We ran DFT (PBE) on Co2B (I4/mcm) (+1.5% biaxial strain in the (001) plane) and found that its lattice constant a is 5.023 Å, its c-axis length is 4.184 Å, its crystal density is 8.096 g cm⁻³, its mean nearest-neighbor separation is 2.127 Å, its smallest first-neighbour distance of boron is 2.092 Å and its longest B–X distance (X = first-shell neighbor) is 2.145 Å. As measured, unstrained Co2B (tetragonal, I4/mcm) has a = 5.015, c = 4.22 Å and a density of 8.05 g/cm³.
We ran DFT (PBEsol) on CrMoO6 (P4mm) (on the lattice of WMoO6) (remark: doubtful) and found that its theoretical band gap is 0.0 eV.
We ran LAK on Mg$_{3}$O$_{2}$Se (P-3m1, #164) and found that its ΔE$_{f}$ is -2.1 eV atom⁻¹.
When Ba$_{2}$CaWO$_{6}$ (I4/m, #87) (-3% biaxial strain in the (110) plane) is calculated with rSCAN, the theoretical smallest valence-to-conduction band gap at the same k-point is 3.107 eV. When unstrained Ba2CaWO6 (I4/m) is measured, the optical gap is 3.6 eV (at room temperature, from the onset of optical absorption).
When RuCoPtSi$_{6}$ (P3m1, #156) (+1.5% shear strain between [1-100] and [0001]) is calculated with PET-MAD-S 1.6 (machine-learned potential), the strain energy is 0.471 meV/atom and the tangential stress is 0.752 GPa.
We ran r2SCAN meta-GGA on Ta$_{2}$GeC (Immm, #71) and found that its ΔE$_{f}$ is -0.2 eV atom⁻¹.
We ran r2SCAN+SOC on Ta3NbO10 (Amm2) (+0.5% uniaxial strain along [100]) and found that its theoretical band gap is 3.2 eV.
We ran DFT-LDA on MgSn$_{5}$Se$_{6}$ (Cmm2, #35) and found that its cell volume per atom is 26 Å3/atom.
When ScAlO$_{3}$ (R3c, #161) (+3.6% uniaxial strain along [11-20]) is calculated with DFT (PBE), the lattice constant a is 5.108 Å, the c-axis length is 13.23 Å, the crystal density is 3.905 g cm⁻³, the mean nearest-neighbor separation is 1.934 Å, the smallest first-neighbour distance of aluminum is 1.884 Å and the longest Al–X distance (X = first-shell neighbor) is 2.036 Å. As measured, unstrained ScAlO3 (perovskite, Pnma) has a density of 4.28 g/cm³.
When ZnGeO$_{3}$ (R32, #155) (on the lattice of ZnSiO3) is calculated with DFT (PBEsol), the mean nearest-neighbor separation is 1.872 Å and the average nearest-neighbor distance at the 6-coordinate Ge site is 1.875 Å.
When Cd$_{2}$SSe (P3m1, #156) (+0.75% biaxial strain in the (0001) plane) is calculated with Stillinger-Weber (force field), the lowest ω$_{opt}$(Γ) (< 0 if imaginary) is 84.47 cm-1.
We ran DFT (PBEsol) on Ga2PAs (P3m1) (+3% biaxial strain in the (0001) plane) and found that its strain energy is 19.76 meV/atom and its average in-plane stress (tensile positive) is 4.835 GPa.
When SnPtSe$_{4}$ (C2/m, #12) (+2.4% biaxial strain in the (100) plane, other dimensions held) is calculated with DFT-LDA, the mean density of states in a window of roughly ±0.2 eV centred on E$_{F}$ is 0.156 states/eV per atom.
When ZnSnO$_{2}$ (Imma, #74) is calculated with SevenNet-0+D3(BJ) (machine-learned potential), the ΔE$_{f}$ is -1.2 eV atom⁻¹.
We ran DFT (PBEsol) on Cd2NbC2 (Imm2) (on the lattice of Cd2ReC2) (remark: doubtful: the average over energy may be far from the value at the Fermi level itself, and can even change the other way) and found that its mean density of states in a window of roughly ±0.2 eV centred on E$_{F}$ is 0.471 states/eV per atom.
We ran DFT (PBE) on Ga7P4As2Sb (R3m) (+1.5% uniaxial strain along [0001]) and found that its cell volume per atom is 23 Å3/atom.